Crystal, Space group, Case, Functional, Remark, Result, measured
orthorhombic AlTaSi, "Fdd2, #43", -, HSE12s+SOC, -, calculated energy band gap 0.0 eV, -
orthorhombic BaSi2, -, +1% uniaxial strain along [001], r2SCAN, -, mean atomic volume 30 Å3/atom, unstrained BaSi2 (Pnma): volume 29.03 Å³/atom (diffraction)
TiIrRhAl6, P4mm, -, PET-OMat-S (machine-learned potential), -, bulk modulus B 105 GPa, -
CdHgZn2S4, Cm, -, Stillinger-Weber (force field), -, mean atomic volume 22 Å3/atom, -
tetragonal Sr4Sb2O, "I4mm, #107", +1.2% biaxial strain in the (001) plane, r2SCAN, without LO-TO splitting, ω_max(Γ) 280 cm-1, -
triclinic TlRbCs3Br5, "P1, #1", -, HSE06, -, formation energy -1.8 eV atom⁻¹, -
Nb3Pd2, I4/mmm, -, HSE06, -, lowest ω_opt(Γ) (< 0 if imaginary) 83.06 cm-1, -
tetragonal InAuSc2, "P4/mmm, #123", at 1 GPa, PET-OMAD-S (machine-learned potential), -, lowest ω_opt(Γ) (< 0 if imaginary) 75.61 cm-1, -